{"formula": "tetragonal GeTe₄Zn₂", "sg": "No. 121", "xc": "HSE06+D3", "atomic volume [Å³ per atom]": 29.0}
{"formula": "triclinic Co₂Ni₁₃", "sg": "No. 2", "xc": "r²SCAN", "atomic volume [Å³ per atom]": 10.5}
{"formula": "tetragonal Li₄O₅W", "sg": "No. 79", "xc": "HSE06", "atomic volume [Å³ per atom]": 8.9}
{"formula": "GeNb2Te4", "sg": "P21/c", "xc": "r2SCAN+rVV10", "atomic volume [Å³ per atom]": 26.4}
{"formula": "triclinic AsO₄₈Sr₇W₁₆", "sg": "No. 1", "xc": "r2SCAN+U", "atomic volume [Å³ per atom]": 14.3}
{"formula": "rhombohedral barium chromate(V) (Ba₃Cr₂O₈)", "sg": "No. 166", "xc": "r²SCAN", "atomic volume [Å³ per atom]": 15.7, "observed": "volume 15.74 Å³/atom (diffraction)"}
{"formula": "MgZrO3", "sg": "R-3", "xc": "r2SCAN+rVV10", "atomic volume [Å³ per atom]": 11.5}
{"formula": "tetragonal Be₂BiGeLi₃", "sg": "No. 115", "case": "spin-unpolarized", "xc": "r²SCAN", "atomic volume [Å³ per atom]": 15.5}
{"formula": "cubic Hf₃N₄Sc", "sg": "No. 221", "xc": "r²SCAN", "atomic volume [Å³ per atom]": 11.5}
{"formula": "monoclinic HMn₃O₆", "sg": "No. 8", "xc": "r²SCAN", "atomic volume [Å³ per atom]": 9.1}
{"formula": "Ba2Cu2Ga", "sg": "R-3m", "xc": "r²SCAN", "atomic volume [Å³ per atom]": 30.7}
{"formula": "monoclinic ClCrO₄Sm", "sg": "No. 12", "xc": "r2SCAN+rVV10", "atomic volume [Å³ per atom]": 16.6}
{"formula": "trigonal lithium hexafluorozirconate", "xc": "r²SCAN", "atomic volume [Å³ per atom]": 10.9, "observed": "volume 11.12 Å³/atom (diffraction)"}
{"formula": "trigonal Se₃₅Zr₁₈", "sg": "No. 156", "case": "spin-unpolarized", "xc": "r²SCAN", "atomic volume [Å³ per atom]": 27.4}
{"formula": "rhombohedral O₆WZn₃", "sg": "No. 146", "xc": "r²SCAN", "atomic volume [Å³ per atom]": 10.7}
{"formula": "chalcopyrite magnesium germanium arsenide", "xc": "r2SCANh", "atomic volume [Å³ per atom]": 24.5}
{"formula": "rhombohedral S₅Sc₆", "sg": "No. 166", "xc": "r²SCAN", "atomic volume [Å³ per atom]": 18.8}
{"formula": "VBr3", "sg": "R-3", "xc": "optB88-vdW", "atomic volume [Å³ per atom]": 26.8}
{"formula": "monoclinic Mo₂RhTi₈", "sg": "No. 12", "xc": "r²SCAN", "atomic volume [Å³ per atom]": 16.2}
{"formula": "Zr2Ti3Ge4", "sg": "P21/c", "xc": "r²SCAN", "atomic volume [Å³ per atom]": 17.1}
{"formula": "Hg4CdSe5", "sg": "I-4m2", "xc": "r²SCAN", "atomic volume [Å³ per atom]": 29.4}
{"formula": "ZnSe", "sg": "P63mc", "xc": "r2SCAN+rVV10", "atomic volume [Å³ per atom]": 22.4, "observed": "ZnSe (F-43m): volume 22.55 Å³/atom (diffraction)"}
{"formula": "La4Pt3Si", "sg": "Pmm2", "xc": "r2SCAN+rVV10", "atomic volume [Å³ per atom]": 25.3}
{"formula": "tetragonal AgH₂Pd₂", "sg": "No. 139", "xc": "r²SCAN", "atomic volume [Å³ per atom]": 10.8}